First-principles data

Calculations on a two-dimensional crystal of Se6 Sn2 V1 (+0.75% biaxial strain in its plane) with r²SCAN yield a magnetic moment of 0.13 μB/atom.
Calculations on lead orthosilicate (I4/mmm, tetragonal) with LDA yield a volume of 12.3 Å³/atom. Measurements on Pb2SiO4 (C2) find a volume of 16.01 Å³/atom (diffraction).
With GGA-PBE, we obtain for Cu1 O4 Sn3 (P4/mmm, tetragonal) a density of 5.748 g/cm³, a mean distance to the nearest neighbour of 2.144 Å, a lattice constant a of 3.415 Å, a lattice constant c of 11.98 Å and a mean distance from the Cu site to its 6 nearest neighbours of 2.242 Å.
With PBE+D3(BJ), we obtain for Bi2 Sb2 Se3 Te3 (R3m, rhombohedral) (+1% uniaxial strain along [1-100]) a mean transverse strain of -0.327 %.
Calculations on Ge1 Nb2 Si7 Ti6 (Pmmm, orthorhombic) (at 4 GPa) with optB88-vdW yield a volume of 15.0 Å³/atom.
With r2SCAN+rVV10, we obtain for Fe3 Ni1 P4 (Cm, monoclinic) (remark: doubtful: it includes the strain energy of another functional's geometry) a formation energy of -0.21 eV/atom.
With GFN1-xTB (tight binding), we obtain for Co8GeSi7 (R3) an elastic constant C44 of 81.56 GPa, a Poisson's ratio (Hill average) of 0.328, a longitudinal speed of sound in a polycrystal of 6.598 km/s, a transverse speed of sound in a polycrystal of 3.338 km/s and an elastic Debye temperature of 492.9 K.
Calculations on O8 Ti3 Zr1 (Cm, monoclinic) (at 20 GPa) with r²SCAN yield a volume of 10.4 Å³/atom.
Calculations on Mo1 Nb2 O8 Zr1 (Pmm2, orthorhombic) (+1.5% uniaxial strain along [010]) with revPBE (remark: doubtful: the cells may be in different spin or electronic states, so their differences needn't come from the stated change) yield a density of states within about 0.4 eV of the Fermi level of 0.575 states/eV per atom, a spin polarisation near the Fermi level of -12.91 % and a largest spin moment on one atom of 1.101 μB.
With GGA-PBEsol, we obtain for Co3 Pt1 S2 Si1 (R-3m, rhombohedral) (at 10 GPa) a lattice constant a of 4.803 Å, a lattice constant c of 12.95 Å, a density of 8.939 g/cm³, a mean distance to the nearest neighbour of 2.239 Å, a shortest distance from Co to its first shell of neighbours of 2.141 Å and a longest distance from Co to its first shell of neighbours of 2.141 Å.
With SevenNet-0 (machine-learned potential), we obtain for LiGaF4 (R-3m) a volume of 10.2 Å³/atom.
Calculations on C5 Si4 Sn1 (R3m, rhombohedral) (at 12 GPa) with GFN1-xTB (tight binding) (remark: without LO-TO splitting) yield a highest zone-center phonon of 946 cm-1.
With GGA-PBE, we obtain for C1 N1 Ta1 Ti1 (R3m, rhombohedral) a volume of 10.4 Å³/atom.
Calculations on Al1 Ir1 Ru1 Ti1 (P4mm, tetragonal) with r²SCAN yield a volume of 14.0 Å³/atom.
With GGA-PBE, we obtain for Pb4SnSe5 (I4/mmm) (-2% biaxial strain in the (001) plane) a lattice constant a of 4.289 Å, a lattice constant c of 31.07 Å, a density of 7.801 g/cm³, a mean distance to the nearest neighbour of 3.033 Å, a shortest distance from Pb to its first shell of neighbours of 3.033 Å and a longest distance from Pb to its first shell of neighbours of 3.159 Å.
Calculations on Cd1 Se2 Sn1 (P-6m2, hexagonal) with r²SCAN yield a density of states within about 0.2 eV of the Fermi level of 0.196 states/eV per atom.
With GGA-PBEsol, we obtain for Sn6SiO8 (P63mc) (-2.4% biaxial strain in the (0001) plane, other dimensions held) a mean distance to the nearest neighbour of 1.937 Å, a shortest distance from Sn to its first shell of neighbours of 2.066 Å and a longest distance from Sn to its first shell of neighbours of 2.096 Å.
With rev-vdW-DF2, we obtain for Ge1 Sn1 (P6<sub>3</sub>/mmc, hexagonal) (remark: doubtful: it includes the strain energy of another functional's geometry) a formation energy of 0.18 eV/atom.
With LAK, we obtain for yttrium niobate (Cmmm, orthorhombic) (at 3 GPa) a volume of 13.3 Å³/atom. As measured, YNbO4 (C2/c) at ambient pressure has a volume of 12.36 Å³/atom (diffraction).
With GGA-PBE, we obtain for sphalerite-type cadmium selenide (-3% uniaxial strain along [001]) (remark: without LO-TO splitting) a highest zone-center phonon of 159 cm-1. In experiments on unstrained CdSe (zincblende, F-43m), the zone-centre TO phonon is 169 cm⁻¹ (300 K).
With MACE-MPA-0 (machine-learned potential), we obtain for YBiO4 (I41/amd) a formation energy of -2.00 eV/atom.
Calculations on Ba1 Hf2 O6 Sr1 (P4/mmm, tetragonal) (+2% uniaxial strain along [001]) with GGA-PBE (remark: doubtful) yield a hole mass (harmonic mean over directions) of 1.242 m_e.
Calculations on S4 Sn1 Ti1 (P-3m1, trigonal) (-2.4% biaxial strain in the (0001) plane) with PBE+D3(BJ) (remark: doubtful: the gap is so narrow that the bands may be crossed or inverted) yield a theoretical smallest direct gap of 0.499 eV.
Calculations on Hf1 O8 Zr3 (P-4m2, tetragonal) (+2.25% biaxial strain in the (001) plane, other dimensions held) with MACE-MPA-0 (machine-learned potential) (remark: without LO-TO splitting) yield a highest zone-center phonon of 631 cm-1.